First-principles data

At the PET-MAD-S 1.6 (machine-learned potential) level, ZnSiN2 (P3m1) (remark: without LO-TO splitting) shows a top zone-centre optical mode of 1021 1/cm.
At the PET-OMAD-S (machine-learned potential) level, K2TaNbO6 (R3m) (remark: without LO-TO splitting) shows a top zone-centre optical mode of 884 1/cm.
At the PET-OMAD-S (machine-learned potential) level, ScBiO3 (Cc) (+3% biaxial strain in the (001) plane) (remark: without LO-TO splitting) shows a top zone-centre optical mode of 628 1/cm.
At the DFT (PBEsol) level, alpha-Ga<sub>2</sub>O<sub>3</sub> (remark: without LO-TO splitting) shows a top zone-centre optical mode of 672 1/cm. In experiments on Ga2O3 (corundum, R-3c), the highest zone-centre phonon is 686.7 cm⁻¹ (film, Raman scattering).
According to hybrid DFT (HSE06), Pb3Hg2ZnS6 (P3m1) (remark: without LO-TO splitting) has a top zone-centre optical mode of 301 1/cm.
At the hybrid DFT (HSE06) level, InSnAs (F-43m) (remark: doubtful; without LO-TO splitting) shows a top zone-centre optical mode of 82 1/cm.
At the DFT (r2SCAN) level, LiAgTa2O6 (R3) (remark: without LO-TO splitting) shows a top zone-centre optical mode of 921 1/cm.
At the DFT (r2SCAN) level, CsGeO6I (P312) (remark: without LO-TO splitting) shows a top zone-centre optical mode of 710 1/cm.
According to DFT (r2SCAN), ZnSnAs<sub>2</sub> (P-4m2) (remark: without LO-TO splitting) has a top zone-centre optical mode of 233 1/cm.
At the hybrid DFT (HSE06) level, La<sub>2</sub>MgZnN (P4/mmm) (at a pressure of 3 GPa) (remark: without LO-TO splitting) shows a top zone-centre optical mode of 560 1/cm.
At the DFT (r2SCAN) level, TaNb<sub>5</sub>As<sub>2</sub>P<sub>4</sub> (Imm2) (-3% (001) biaxial strain) (remark: without LO-TO splitting) shows a top zone-centre optical mode of 401 1/cm.
According to MACE-MPA-0 (machine-learned potential), AgGaTe<sub>2</sub>O<sub>8</sub> (C2/m) (at the lattice parameters of AgInTe<sub>2</sub>O<sub>8</sub>) (remark: without LO-TO splitting) has a top zone-centre optical mode of 750 1/cm.
According to DFT (PBEsol), LaCu<sub>2</sub>Zn<sub>2</sub> (I4/mmm) (+1% (110) biaxial strain) (remark: without LO-TO splitting) has a top zone-centre optical mode of 198 1/cm.
At the SevenNet-l3i5 (machine-learned potential) level, TiNbAu (P4/nmm) (at a pressure of 4 GPa) (remark: without LO-TO splitting) shows a top zone-centre optical mode of 218 1/cm.
According to DFT (PBEsol), MnRhPtAl (F-43m) (remark: without LO-TO splitting) has a top zone-centre optical mode of 288 1/cm.
At the PET-MAD-S 1.6 (machine-learned potential) level, AlGaNP (P1) (+2.25% uniaxial strain along [100]) (remark: without LO-TO splitting) shows a top zone-centre optical mode of 679 1/cm.